When ThRaN2 (P63/mmc, No. 194) is calculated with DFT-r2SCAN, the volume is 20.5 Å³ per atom.
We ran DFT-r2SCAN on CuCaI3 (C2/m, No. 12) and found that its electronic permittivity by r2SCAN is 4.35.
We ran DFT-PBE on BiPd (Cmcm, No. 63) and found that its volume is 22.0 Å³ per atom. When BiPd (P63/mmc) is measured, the volume is 22.04 Å³/atom (diffraction).
When HfLi2O3 (C2/m, No. 12) is calculated with r2SCAN+rVV10, the mean electron mass is 0.96 electron masses.